InK2I3 (Immm)
functional: r2SCAN+rVV10
volume per atom: 42.4 Å³ per atom

BiAgCs4 (C2/c)
functional: DFT (r2SCAN)
volume per atom: 53.1 Å³ per atom

Ag3Te2Cl2 (C2/m)
functional: r2SCAN+rVV10
volume per atom: 24.7 Å³ per atom

Cu15Mg2Y2 (R-3m)
functional: DFT (r2SCAN)
volume per atom: 14.0 Å³ per atom

VRbS2 (C2/c)
functional: r2SCAN+rVV10
volume per atom: 27.2 Å³ per atom

Ni3FeCa2P4 (P-4m2)
functional: DFT (r2SCAN)
volume per atom: 14.6 Å³ per atom

AlCo8Ta3 (P3m1)
functional: DFT (r2SCAN)
volume per atom: 12.6 Å³ per atom

C2H8Fe2N8O7S4 (P-1)
functional: r2SCAN+rVV10
volume per atom: 12.3 Å³ per atom
experimental value: volume = 12.80 Å³/atom (100 K, diffraction)

Rb3RhF7 (Cm)
functional: DFT (r2SCAN)
volume per atom: 19.1 Å³ per atom

C12H12DyNaO12 (C2221)
functional: r2SCAN+rVV10
volume per atom: 10.0 Å³ per atom

Cd2UBa2As4 (C2/m)
functional: r2SCAN+rVV10
volume per atom: 27.6 Å³ per atom

La6AsSe2S3 (C2/m)
functional: r2SCAN+rVV10
volume per atom: 26.9 Å³ per atom

AcSi7P10 (P1)
functional: DFT (r2SCAN)
volume per atom: 19.9 Å³ per atom

ScMgMo (P4/nmm)
functional: DFT (r2SCAN)
volume per atom: 20.3 Å³ per atom

Au3RbCs2Sb2 (R-3m)
functional: r2SCAN+rVV10
volume per atom: 35.3 Å³ per atom

Ti2Mn3Co (R-3m)
functional: DFT (r2SCAN)
volume per atom: 14.1 Å³ per atom

YCoZn11 (C2/m)
functional: DFT (r2SCAN)
volume per atom: 14.8 Å³ per atom

Ag5NaF6 (C2/m)
functional: DFT (r2SCAN)
volume per atom: 14.1 Å³ per atom

copper(II) hexafluorotitanate (C2/c)
functional: r2SCAN+U
volume per atom: 12.1 Å³ per atom

Zr3O3N2 (Cmc21)
functional: DFT (r2SCAN)
volume per atom: 14.4 Å³ per atom

Ni3ScB2 (Imma)
functional: DFT (r2SCAN)
volume per atom: 10.2 Å³ per atom

GaBaF5 (C2/c)
functional: DFT (r2SCAN)
volume per atom: 16.5 Å³ per atom
experimental value: GaBaF5 (P212121): volume = 14.02 Å³/atom (diffraction)

InHgKF6 (P-31c)
functional: DFT (r2SCAN)
volume per atom: 18.1 Å³ per atom

Ti2Ni3Si (P63/mmc)
functional: DFT (r2SCAN)
volume per atom: 12.4 Å³ per atom